Computed values

Ca3Bi2O [Cmcm] by r2SCAN => compression modulus 44 GPa
Ba2Ga7Sn [P-4m2] by r2SCAN+rVV10 => compression modulus 54 GPa
Zr15ReO32 [P1] by r2SCAN => compression modulus 208 GPa
AgGaTeSe [Cc] by r2SCAN => compression modulus 51 GPa
α-Si3N4 [P31c] by r2SCAN+rVV10 => compression modulus 241 GPa [observed: bulk modulus = 248 GPa (α, polycrystal)]
OsAl15Bi8As8 [C2] by r2SCAN+rVV10 => compression modulus 61 GPa
Ta2NbOs [Fm-3m] by r2SCAN => compression modulus 254 GPa
Ti2TaWB4 [Pmm2] by r2SCAN => compression modulus 276 GPa
MgCo2B2 [I4/mmm], non-spin-polarized by r2SCAN => compression modulus 193 GPa
La2B4O9 [P-1] by r2SCAN => compression modulus 142 GPa
K3Al2As3 [P21/m] by r2SCAN+rVV10 => compression modulus 23 GPa
KAu3Ge [P4/nmm] by r2SCAN => compression modulus 63 GPa
MgCd2Se2S [Cmc21] by r2SCAN+rVV10 => compression modulus 56 GPa
Bi7WAs8S24 [P1] by r2SCAN+rVV10 => compression modulus 43 GPa
Ba6Sb3O2 [I4/mmm] by r2SCAN+rVV10 => compression modulus 37 GPa
Ti8GaC4 [I4/m] by PBEsol => compression modulus 153 GPa
SrCd [Pm-3m] by r2SCAN => compression modulus 27 GPa
Cr4Al13Si4 [F-43m] by r2SCAN => compression modulus 121 GPa
CoNi7Si8 [P-1] by r2SCAN => compression modulus 185 GPa
double perovskite Ca3TeO6 by r2SCAN+rVV10 => compression modulus 130 GPa
Cd2V2O7 [Fd-3m] by r2SCAN => compression modulus 196 GPa
Mg3Fe4V6O24 [P-1] by r2SCAN => compression modulus 96 GPa
Gd2Sn2O7 [Fd-3m] by r2SCAN => compression modulus 184 GPa [observed: bulk modulus = 192.8 GPa (powder, ultrasonic resonance)]
Tl2Hg3Se4 [C2/c] by r2SCAN+rVV10 => compression modulus 27 GPa
Y4S3 [Cmmm] by r2SCAN => compression modulus 84 GPa
La3InTe2 [Immm] by r2SCAN => compression modulus 51 GPa
MnPd4Al3 [R-3m] by r2SCAN => compression modulus 161 GPa
MoAs [P-6m2] by r2SCAN => compression modulus 196 GPa
Rb24Pb7BiF48 [P1] by r2SCAN => compression modulus 20 GPa
Ba2Ca2P3 [C2/m] by r2SCAN+rVV10 => compression modulus 41 GPa
Co2CuSnGe [Pmma] by r2SCAN+rVV10 => compression modulus 160 GPa
Sc2Ta3Ge4 [Pnma] by r2SCAN => compression modulus 154 GPa